First-principles data

Crystal; Space group; System; Functional; Result; measured
Nb2WVO8; Cmm2; -1.5% biaxial strain in the (001) plane; PBEsol; "D(E) averaged from about 0.4 eV below to about 0.4 eV above EF 0.400 states/eV per atom; degree of spin polarisation around EF 15.30 %; maximum atom-resolved spin moment 1.231 μB; strain energy Es 7.057 meV/atom; average in-plane normal stress (+ tensile, − compressive) -6.404 GPa"; -
Li3Au; Fm-3m; -; r2SCAN; "c44 26.63 GPa; Poisson's ratio from the Hill-averaged bulk and shear moduli 0.371"; -
orthorhombic Fe2PtNi; Cmmm, no. 65; -; EAM (force field); "Hill shear modulus 49.34 GPa; E_Hill 135.1 GPa"; -
monoclinic Y3Sc2Al3N8; Cm, no. 8; -; LDA; calculated direct gap Eg,dir 1.291 eV; -
monoclinic GeSi2N4; Pm, no. 6; +3% strain along [010], no Poisson relaxation; PBEsol; σ (uniaxial, tension positive) 13.49 GPa; -
Ruddlesden-Popper Ba2ZrO4; I4/mmm, no. 139; -1.5% uniaxial deformation along [110]; rigid-ion Morse (force field); average volume per atom 17 Å³/atom; unstrained Ba2ZrO4 (I4/mmm): volume 17.16 Å³/atom (diffraction)
moganite (SiO2); -; -; r2SCAN; calculated direct gap Eg,dir 6.761 eV; SiO2 (P42/mnm): optical gap 8.75 eV (single crystal, 290 K, optical absorption threshold)
hexagonal SnSb; P6/mmm, no. 191; -; LDA; lowest optical-branch frequency at the BZ center (negative for an imaginary mode) 25.94 cm-1; -
tetragonal SrPbO3; I4/mcm, no. 140; -; PBEsol; average volume per atom 15 Å³/atom; SrPbO3 (Pnma): volume 14.54 Å³/atom (diffraction)
rhombohedral TiVC2; R-3m, no. 166; -1% equibiaxial strain in (11-20); GFN1-xTB (tight binding); "strain energy Es 2.415 meV/atom; average in-plane normal stress (+ tensile, − compressive) -4.387 GPa"; -
tetragonal ordered Cd0.5Hg0.5Br2; P-4m2, no. 115; -; r2SCAN; me* 0.32 m₀; -
trigonal Nb3VC3Si; P3m1, no. 156; -2% uniaxial deformation along [1-100]; PBE; "D(E) averaged from about 0.4 eV below to about 0.4 eV above EF 0.505 states/eV per atom; strain energy Es 4.524 meV/atom; σ (uniaxial, tension positive) -5.968 GPa"; -